C3H6Cl9N7OP6 (P-1): theory against experiment

Volume
- calculated, r2SCAN+rVV10: 16.42 Å³/atom
- lab: 16.89 Å³/atom (120 K, diffraction)